| formula | space group | theory | result | experimental value |
|---|---|---|---|---|
| GdMg8Cu intermetallic | C2/m | r²SCAN | volume 22.6 Å³/atom | - |
| LiCa2Mg intermetallic | Fm-3m | r²SCAN | volume 31.9 Å³/atom | - |
| cesium sodium sulfide (CsNaS) | Pnma | HSE | volume 29.9 Å³/atom | CsNaS (P4/nmm): volume = 30.43 Å³/atom (diffraction) |
| Li3PO4 | I-42m | r²SCAN | computed band gap 6.81 eV | Li3PO4 (Pnma): optical gap = 8.16 eV (single crystal, 293 K, optical absorption edge at K = 100 cm-1) |